DFT results

Q: What does GGA-PBEsol give for Ni replacing vanadium in V2H (divanadium hydride) (I41/amd) (12.5% Ni)?
A: The lattice parameter along the a axis is 5.762 Å, the cell parameter along the c axis is 6.584 Å, the average nearest-neighbor distance at the doped site is 1.811 Å and the per-atom volume change ΔV/V0 is -2.200 %.

Task: estimate the GGA-PBE result for the nickel iridium germanide NiIrGe (P4/nmm).
Answer: density of states within about 0.2 eV of the Fermi energy 0.884 states/eV per atom

Q: What does PW91 give for Cr substituting for V in ScVSi2S2 (P4mm) (1 in 4) (remark: doubtful: it includes the strain energy of another functional's geometry)?
A: The substitution energy is 1.17 eV.

Measurements on Si3N4 (P31c) find an optical gap of 5.6 eV (powder, diffuse reflectance edge).
Task: estimate the HSE06@PBE result for alpha-silicon nitride (P31c).
Answer: theoretical largest energy gap near the Fermi level 6.171 eV and theoretical ε(lowest unoccupied) − ε(highest occupied) 6.171 eV

Task: estimate the PET-OMAD-S (machine-learned potential) result for TaNbMoWAs8 (Cm).
Answer: G_VRH 80.04 GPa, polycrystalline Young's modulus (Hill) 201.4 GPa, largest normal-mode wavenumber at the simulation cell's Brillouin-zone center 279.8 cm-1, TaNbW2As8–TaNbMo2As8 mixing energy (Cm endmembers as reference) -0.520 meV/atom, Poisson's ratio (Hill) 0.258 and longitudinal wave velocity of the polycrystalline aggregate 5.142 km/s

Task: estimate the LDA result for Sb replacing Si (next to 4 Co and 6 Ni) in cobalt nickel silicide CoNi3Si2 (Pmc21) (1 in 8).
Answer: density of states within about 0.4 eV of the Fermi energy 0.510 states/eV per atom

Q: What does r²SCAN+rVV10 give for a neutral S vacancy defect (next to 2 Ge and 1 Sn) in SnGeSSe (Pm) (32-atom cell)?
A: The average outward breathing displacement of the defect's nearest neighbours is -0.050 Å and the maximum displacement of a host atom from its unrelaxed position is 0.748 Å.

Task: estimate the RPBE+D3 result for the (11-20) facet of ZnMgSSe (P3m1) (4.0 Å film).
Answer: electron affinity χ 3.11 eV

Q: What does GGA-PBE give for the (110) facet of L21 AlRu2Nb (4.4 Å film)?
A: The mean nearest-neighbor separation is 2.532 Å, the slab thickness between the outermost nuclei is 2.294 Å and the minimum atomic pair distance r_min is 2.494 Å.

Task: estimate the r²SCAN result for Na3S2O (P3) (remark: doubtful).
Answer: hole effective mass mh* harmonically averaged over directions 1.869 m₀

Task: estimate the r²SCAN+D3(BJ) result for As replacing Te (next to 1 Bi and 2 Sb) in BiSbTe3 (Cm) (16.7% As).
Answer: density of states within about 0.4 eV of the Fermi energy 0.208 states/eV per atom

Task: estimate the PBE0@PBE result for the (010) facet of indium aluminum gallium phosphide In2AlGaP4 (Cm) (4.0 Å film).
Answer: electron affinity χ 3.05 eV

Task: estimate the GGA-PBE result for a (100) thin film of manganese iron boride MnFeB2 (about 7 Å thick (on the ordered crystal's own axes), with Ru for the outermost Fe).
Answer: magnetic moment per atom 0.78 μB per atom

Task: estimate the r²SCAN result for Zr3Si3N8 (Pm) (remark: doubtful).
Answer: effective mass of electrons 0.98 m₀

Task: estimate the GGA-PBE result for a neutral Cd vacancy defect in cadmium zinc telluride CdZnTe2 (P-4m2) (32-atom cell) (remark: doubtful: the moment doesn't fit the electron count, so bands are partly filled on this k-mesh).
Answer: total spin magnetic moment of the cell 0.722 Bohr magnetons and maximum site-projected spin moment 0.096 Bohr magnetons

Task: estimate the GGA-PBE result for the (11-20) facet of In2CN (R-3m) (8.4 Å film).
Answer: mean nearest-neighbor separation 2.303 Å, slab thickness between the outermost nuclei 6.586 Å and minimum atomic pair distance r_min 2.222 Å

Task: estimate the MEAM (force field) result for the (100) facet of intermetallic PtNi5 (C2/m) (18.4 Å film).
Answer: surface energy per unit area 1.50 J/m^2

Task: estimate the GGA-PBEsol result for a neutral H interstitial in rock-salt NaF (Fm-3m) (32-atom cell).
Answer: maximum displacement of a host atom from its unrelaxed position 0.099 Å

Q: What does GGA-PBE give for Pb3SeTe2 (P-3m1)?
A: The V/N is 33.3 Å³/atom.

Q: What does GGA-PBE give for a (001) thin film of SiO2 (silica) (about 7 Å thick)?
A: The theoretical minimum direct band gap is 3.582 eV.

Task: estimate the LDA result for a 2D sheet of Sn4Se5S3 (remark: doubtful: the cell and its end members may not have kept one structure).
Answer: ΔE_mix vs. isostructural 2D SnSe2 and 2D SnS2 6.453 meV/atom

Task: estimate the r²SCAN result for Ag replacing Sn in SnCd2S2Se (I4mm) (1 in 5).
Answer: substitution energy 0.08 eV

Q: What does GGA-PBEsol give for MgH2WO5 (P-1)?
A: The mass density is 4.535 g/cc, the mean nearest-neighbor separation is 1.546 Å, the lattice parameter along the a axis is 5.677 Å, the length of lattice vector b is 5.826 Å, the cell parameter along the c axis is 6.881 Å and the mean interatomic distance between tungsten and its 4 nearest neighbouring atoms is 1.791 Å.

Task: estimate the GGA-PBE result for the (100) facet of rutile chromium dioxide (P42/mnm) (6.7 Å film).
Answer: theoretical band gap 0.00 eV